Simulation summary

Calculations on K2MnIrO6 (Fm-3m) with DFT (r2SCAN) yield a maximum on-site magnetic moment of 2.51 μ_B, a μ_0M_s of 0.05 T, a modulus of the electron spin polarization P(E_F) of 53 % and a lowest energy among non-FM spin configurations, referenced to FM of 19 meV per magnetic atom.
Calculations on Li3CuF6 (R3) with DFT (r2SCAN) (remark: the magnetic order is undecided) yield a maximum on-site magnetic moment of 1.22 μ_B, a μ_0M_s of 0.25 T and a lowest energy among non-FM spin configurations, referenced to FM of 0.0 meV per magnetic atom.
With r2SCAN+U, we obtain for Ni2AuF6 (C2/m) a maximum on-site magnetic moment of 1.71 μ_B, a μ_0M_s of 0.30 T and a lowest energy among non-FM spin configurations, referenced to FM of 4.3 meV per magnetic atom.
Calculations on KNiSnO4 (P2/c) with DFT (r2SCAN) yield a maximum on-site magnetic moment of 0.84 μ_B, a μ_0M_s of 0.00 T and a lowest energy among non-FM spin configurations, referenced to FM of -1.7 meV per magnetic atom.
With r2SCAN+rVV10, we obtain for CrTaCl7 (P42/mmc) a maximum on-site magnetic moment of 3.09 μ_B, a μ_0M_s of 0.19 T, a modulus of the electron spin polarization P(E_F) of 100 % and a lowest energy among non-FM spin configurations, referenced to FM of 38 meV per magnetic atom.
Calculations on LaYCoN3 (Imm2) with DFT (r2SCAN) yield a maximum on-site magnetic moment of 1.45 μ_B, a μ_0M_s of 0.29 T, a modulus of the electron spin polarization P(E_F) of 73 % and a lowest energy among non-FM spin configurations, referenced to FM of 5 meV per magnetic atom.
With DFT (PBE), we obtain for CrMnAs2 (P21/m) a maximum on-site magnetic moment of 2.13 μ_B, a μ_0M_s of 0.00 T, a modulus of the electron spin polarization P(E_F) of 0.0 % and a lowest energy among non-FM spin configurations, referenced to FM of -14 meV per magnetic atom.
Calculations on alpha-CeAl3 (P6_3/mmc) with DFT (PBE) yield a maximum on-site magnetic moment of 0.45 μ_B, a μ_0M_s of 0.07 T, a modulus of the electron spin polarization P(E_F) of 56 % and a lowest energy among non-FM spin configurations, referenced to FM of 6 meV per magnetic atom. As measured, it has an ordered moment of 0.3 μB (for Ce).
With DFT (r2SCAN), we obtain for MnNi2Be (Fm-3m) a maximum on-site magnetic moment of 3.42 μ_B, a μ_0M_s of 1.35 T, a modulus of the electron spin polarization P(E_F) of 19 % and a lowest energy among non-FM spin configurations, referenced to FM of 101 meV per magnetic atom.
Calculations on NiCoF4 (P2_1/c) with DFT (r2SCAN) yield a maximum on-site magnetic moment of 2.61 μ_B and a μ_0M_s of 0.00 T.
Calculations on CaMnAs (P4/nmm) with DFT (PBE) yield a maximum on-site magnetic moment of 2.92 μ_B, a μ_0M_s of 0.00 T, a modulus of the electron spin polarization P(E_F) of 0.0 % and a lowest energy among non-FM spin configurations, referenced to FM of -69 meV per magnetic atom.
Calculations on LiMoO2 (Fd-3m) with r2SCAN+U+rVV10 yield a maximum on-site magnetic moment of 1.80 μ_B and a μ_0M_s of 0.82 T.
With DFT (r2SCAN), we obtain for OsTcO4 (P21) a maximum on-site magnetic moment of 0.91 μ_B and a μ_0M_s of 0.00 T.
Calculations on Ba3Nb2Tc2O12 (Amm2) with DFT (r2SCAN) yield a maximum on-site magnetic moment of 1.48 μ_B, a μ_0M_s of 0.00 T and a lowest energy among non-FM spin configurations, referenced to FM of -398.7 meV per magnetic atom.
Calculations on NdVGe3 (P6_3/mmc) with DFT (r2SCAN) (remark: 4f moments left out) yield a maximum on-site magnetic moment of 1.53 μ_B, a μ_0M_s of 0.00 T, a modulus of the electron spin polarization P(E_F) of 0.0 % and a lowest energy among non-FM spin configurations, referenced to FM of -136 meV per magnetic atom.
With r2SCAN+U, we obtain for Li3V7O10 (P1) a maximum on-site magnetic moment of 2.03 μ_B, a μ_0M_s of 0.13 T and a lowest energy among non-FM spin configurations, referenced to FM of -187.6 meV per magnetic atom.
Calculations on TlMoF4 (C2/c) with r2SCAN+U yield a maximum on-site magnetic moment of 1.71 μ_B, a μ_0M_s of 0.00 T and a lowest energy among non-FM spin configurations, referenced to FM of -4 meV per magnetic atom.
Calculations on K2Ni3F9 (P-3m1) with r2SCAN+U yield a maximum on-site magnetic moment of 1.60 μ_B, a μ_0M_s of 0.32 T, a modulus of the electron spin polarization P(E_F) of 100 % and a lowest energy among non-FM spin configurations, referenced to FM of 37 meV per magnetic atom.
Calculations on Al2VO4 (Imma) with r2SCAN+U yield a maximum on-site magnetic moment of 2.13 μ_B, a μ_0M_s of 0.00 T and a lowest energy among non-FM spin configurations, referenced to FM of -228.4 meV per magnetic atom.
Calculations on Li2V7O9 (P-1) with DFT (r2SCAN) (remark: the magnetic order is undecided) yield a maximum on-site magnetic moment of 1.91 μ_B, a μ_0M_s of 0.18 T, a modulus of the electron spin polarization P(E_F) of 37 % and a lowest energy among non-FM spin configurations, referenced to FM of -281.7 meV per magnetic atom.
With DFT (r2SCAN), we obtain for FeCoRh3Sn (I4/mmm) a maximum on-site magnetic moment of 3.49 μ_B, a μ_0M_s of 1.01 T, a modulus of the electron spin polarization P(E_F) of 53 % and a lowest energy among non-FM spin configurations, referenced to FM of 6 meV per magnetic atom.
With DFT (r2SCAN), we obtain for IrReO6 (R-3) a maximum on-site magnetic moment of 0.75 μ_B, a μ_0M_s of 0.24 T, a modulus of the electron spin polarization P(E_F) of 76 % and a lowest energy among non-FM spin configurations, referenced to FM of 39 meV per magnetic atom.
With r2SCAN+rVV10, we obtain for CaMn3Te4 (Fdd2) a maximum on-site magnetic moment of 4.42 μ_B, a μ_0M_s of 0.00 T and a lowest energy among non-FM spin configurations, referenced to FM of -91 meV per magnetic atom.
With DFT (r2SCAN), we obtain for EuOs2P2 (I4/mmm) a maximum on-site magnetic moment of 6.79 μ_B, a μ_0M_s of 0.90 T, a modulus of the electron spin polarization P(E_F) of 35 % and a lowest energy among non-FM spin configurations, referenced to FM of 11 meV per magnetic atom.
Calculations on NaOsO3 (R-3) with DFT (r2SCAN) yield a maximum on-site magnetic moment of 1.18 μ_B, a μ_0M_s of 0.00 T and a lowest energy among non-FM spin configurations, referenced to FM of -287 meV per magnetic atom. Experimentally, NaOsO3 (perovskite, Pnma) has an ordered moment of 1 μB (for Os).
With hybrid DFT (HSE06), we obtain for TlCoF6 (P-1) a maximum on-site magnetic moment of 3.19 μ_B, a μ_0M_s of 0.00 T and a lowest energy among non-FM spin configurations, referenced to FM of -8 meV per magnetic atom.
Calculations on Cs2CdTcCl6 (Fm-3m) with r2SCAN+rVV10 yield a maximum on-site magnetic moment of 3.67 μ_B, a μ_0M_s of 0.00 T and a lowest energy among non-FM spin configurations, referenced to FM of -62 meV per magnetic atom.
Calculations on MoBr2Cl (C2/c) with DFT (r2SCAN) yield a maximum on-site magnetic moment of 1.96 μ_B, a μ_0M_s of 0.00 T and a lowest energy among non-FM spin configurations, referenced to FM of -32 meV per magnetic atom.
With r2SCAN+U, we obtain for SrFe3O4 (Pm-3n) (remark: the magnetic order is undecided) a maximum on-site magnetic moment of 3.45 μ_B and a μ_0M_s of 0.00 T.
Calculations on LiMn2AsN (P4/mmm) with DFT (r2SCAN) yield a maximum on-site magnetic moment of 3.42 μ_B, a μ_0M_s of 0.00 T, a modulus of the electron spin polarization P(E_F) of 0.0 % and a lowest energy among non-FM spin configurations, referenced to FM of -226 meV per magnetic atom.
Calculations on Ni2O3 (R-3c) with r2SCAN+U yield a maximum on-site magnetic moment of 1.17 μ_B, a μ_0M_s of 0.51 T, a modulus of the electron spin polarization P(E_F) of 100 % and a lowest energy among non-FM spin configurations, referenced to FM of 47.6 meV per magnetic atom.
Calculations on YCoNi4 (Pmc2_1) with DFT (r2SCAN) yield a maximum on-site magnetic moment of 1.77 μ_B, a μ_0M_s of 0.45 T, a modulus of the electron spin polarization P(E_F) of 57 % and a lowest energy among non-FM spin configurations, referenced to FM of 30 meV per magnetic atom.